First-principles data

When Li4Se3S (P3m1) is calculated with HSE06, the E_form is -1.0 eV/atom.
We ran HSE06 on monoclinic Pb4GeSn3 (P2, No. 3) and found that its bulk modulus B_0 is 37 GPa.
We ran r²SCAN on orthorhombic Al3PSb2 (Imm2, No. 44) ((001) plane strained biaxially by +1.5%) and found that its cell parameter a is 4.261 Å, its unit-cell parameter b is 12.79 Å, its c-axis lattice parameter is 5.847 Å, its crystal density is 3.704 g/cm^3, its average nearest-neighbor distance is 2.491 Å and its minimum first-shell coordination distance d_min of Sb is 2.656 Å.
When cubic IrAg7 (Fm-3m, No. 225) is calculated with r²SCAN, the cell parameter a is 8.120 Å, the crystal density is 11.75 g/cm^3, the average nearest-neighbor distance is 2.871 Å, the minimum first-shell coordination distance d_min of Ir is 2.871 Å and the longest Ir–X distance (X = first-shell neighbor) is 2.871 Å.
When YTiAg4 (Cmmm) (on the lattice of YScAg4) is calculated with r²SCAN, the magnetization M is 0.2 Bohr magnetons per atom.
We ran optB88-vdW on tetragonal AgCu5 (P4/mmm, No. 123) and found that its DOS near E_F (about ±0.2 eV) is 0.299 states/eV per atom.
We ran MS-PBEl on trigonal Cs2NaIrCl6 (P-3m1, No. 164) and found that its hole effective mass m_h* harmonically averaged over directions is 4.598 m₀.
We ran EAM (force field) on L10 AuCu (ε_[110] = +2%, uniaxial) (remark: doubtful: it relaxed to a cell whose proportions differ from the given one's by over 8%) and found that its atomic volume is 14 Å³ per atom. Experimentally, unstrained AuCu (P4/mmm) has a volume of 14.39 Å³/atom (diffraction).